the PbFCl-type BaFCl (100) surface (6.5 Å thick film) was studied in PBE0@PBE, where its electron affinity equals 0.70 eV.
Experiment gives ZnTe (F-43m) an electron affinity of 3.53 eV. Within HSE06@PBE, the (110) surface of ZnTe (F-43m) (6.4 Å film) is found to have an electron affinity of 3.47 eV.
Within DFT-PBE, Ca substituting for Sr in BaSrF4 (R-3m) (1 in 4) is found to have a substitution energy of 0.34 eV.
The (110) surface of NiRu (P4/mmm) (10.9 Å film) was studied in DFT-r2SCAN, where its work function equals 4.90 eV.
Within DFT-PBE, a neutral Si vacancy (V_Si) (next to 1 Ge and 3 Si) in Si7Ge (P-43m) (32-atom host supercell) (remark: doubtful: the moment doesn't fit the electron count, so bands are partly filled on this k-mesh) is found to have a net spin moment of the cell of 0.518 μB and a largest spin moment on one atom of 0.044 μB.
Neutral interstitial Si (Si_i) in Ti2Zr3Si3 (P63/mcm) (32-atom host supercell) was studied in DFT-PBE, where its largest shift of a host atom equals 0.144 Å.
the Cr2AsSb (100) surface (Pmn21) (7.3 Å thick film) was studied in PET-OMat-S (machine-learned potential), where its surface energy equals 0.98 J/m2.
ZnK4As2 (R-3m) was studied in PBEsol+D3(BJ), where its computed band gap equals 0.81 eV.
Within DFT-PBE, the CuMgAs (001) surface (P4/nmm) (6.2 Å thick film) (remark: doubtful: it includes the strain energy of another functional's geometry) is found to have a surface energy of 0.54 J/m2.
Within DFT (LDA), a neutral H interstitial in Mg3NP (Pnma) (40-atom cell, from the pure elements) (remark: doubtful: it includes the strain energy of another functional's geometry) is found to have a formation energy of 1.14 eV.
Within DFT-HSE06, a neutral Si-on-Ru antisite defect (Si_Ru) in FeSi-type RuSi (32-atom host supercell) (remark: doubtful: the step to a band edge, which was taken from another method's bands, may not hold here) is found to have a computed gap between filled and empty levels of 0.000 eV.
Within r2SCAN+SOC, a La substitutional on Y (La_Y) in C15 Al2Y (1 out of 8) is found to have a substitution energy of 0.37 eV.
In experiments on BN (hexagonal (h-BN), P63/mmc), the smallest direct gap is 6.4 eV (film, 300 K, photocurrent spectroscopy). the w-BN (11-20) surface (3.8 Å thick film) was studied in DFT-PBEsol, where its computed smallest direct gap equals 2.668 eV.
Within DFT (LDA), a neutral Al vacancy (site 2 of 5) in InAl5N6 (P3m1) (48-atom cell) (remark: doubtful: the moment doesn't fit the electron count, so bands are partly filled on this k-mesh) is found to have a net spin moment of the cell of 1.609 μB and a largest spin moment on one atom of 0.332 μB.
the Sn2Pb3SSe4 (11-20) surface (R3m) (8.5 Å thick film) was studied in DFT-HSE06, where its electron affinity equals 3.29 eV.
A neutral Sn vacancy (V_Sn) in SnZrHfSe6 (P3m1) (36-atom host supercell) was studied in PBE+D3(BJ) (remark: doubtful: the moment doesn't fit the electron count, so bands are partly filled on this k-mesh), where its net spin moment of the cell equals 1.556 μB and its largest spin moment on one atom equals 0.176 μB.